Calculations on C17H15NS4 (P1) with HSE06+D3(BJ) yield an average electron effective mass of 2.92 mₑ. With MACE-MPA-0 (machine-learned potential), we obtain for tetragonal Nb<sub>3</sub>Ni<sub>4</sub> (I4/mmm) a V/N of 14 Å³/atom. With PET-OMat-S (machine-learned potential), we obtain for orthorhombic Y<sub>2</sub>VCo<sub>2</sub> (Immm) a VRH shear modulus G of 37.83 GPa, a Young's modulus E in the Hill approximation of 99.40 GPa, a Hill-averaged Poisson ratio of 0.314, a polycrystalline longitudinal sound velocity of 4.715 km/s, a transverse elastic wave velocity in the polycrystal of 2.456 km/s and a Debye temperature from elastic wave velocities of 310.2 K. Calculations on rhombohedral Ni<sub>4</sub>AgCuAl<sub>2</sub> (R-3m) with PET-OMat-S (machine-learned potential) (remark: without LO-TO splitting) yield a maximum zone-center phonon frequency (no LO-TO splitting) of 300 cm-1. With SCAN, we obtain for hexagonal TeO<sub>3</sub> (P6<sub>3</sub>22) a V/N of 11 Å³/atom. Experiment gives TeO3 (R-3c) a volume of 11.27 Å³/atom (diffraction). Calculations on trigonal ordered WSe<sub>1.6</sub>Te<sub>0.4</sub> (P3m1) (fixed Pt<sub>5</sub>Se<sub>8</sub>Te<sub>2</sub> cell) with r2SCAN+rVV10 yield an average nearest-neighbor distance of 2.607 Å and a W-site bond length averaged over the 6 nearest neighbours of 2.620 Å. With DFT (PBEsol), we obtain for tetragonal FeNiAu<sub>2</sub> (P4mm) a magnetic moment per atom of 0.9 Bohr magnetons per atom. Calculations on tetragonal BeTe (P4<sub>2</sub>/mnm) with r2SCAN meta-GGA yield a V/N of 24 Å³/atom. With DFT-LDA, we obtain for triclinic C<sub>14</sub>H<sub>4</sub>Cl<sub>6</sub>N<sub>4</sub> (P-1) (remark: doubtful) a harmonic mean of the directional hole effective masses of 3.545 mₑ. Calculations on monoclinic UCu<sub>2</sub>P<sub>2</sub>O<sub>10</sub> (C2/m) with r2SCAN meta-GGA yield a VRH shear modulus G of 35.25 GPa, a Young's modulus E in the Hill approximation of 93.11 GPa, a maximum local spin moment of 0.715 Bohr magnetons, a Hill-averaged Poisson ratio of 0.321 and a polycrystalline longitudinal sound velocity of 5.182 km/s. With DFT-LDA, we obtain for tetragonal NbMoCo (I4mm) a density of states within about 0.2 eV of the Fermi energy of 1.030 states/eV per atom and a mean Fermi speed of 3.613 10⁵ m/s. With r2SCAN meta-GGA, we obtain for gurimite (Ba<sub>3</sub>V<sub>2</sub>O<sub>8</sub>) (-0.5% axial strain in the [1-100] direction) a V/N of 16 Å³/atom. As measured, unstrained Ba3V2O8 (R-3m) has a volume of 15.70 Å³/atom (diffraction). Calculations on rhombohedral LaGaO<sub>3</sub> (R-3c) with DFT (PBEsol) yield a ΔH<sub>f</sub> of -2.8 eV/atom. With r2SCAN+D3(BJ), we obtain for monoclinic C<sub>6</sub>H<sub>14</sub>O<sub>5</sub> (C2) (at 4.5 gigapascals) an average electron effective mass of 2.77 mₑ. With r2SCAN meta-GGA, we obtain for monoclinic Cd<sub>2</sub>As<sub>3</sub>I (C2/c) an average electron effective mass of 0.27 mₑ. Calculations on Ca2RuAg3O6 (C2/m) with MACE-MPA-0 (machine-learned potential) yield a bulk elastic modulus of 85 GPa.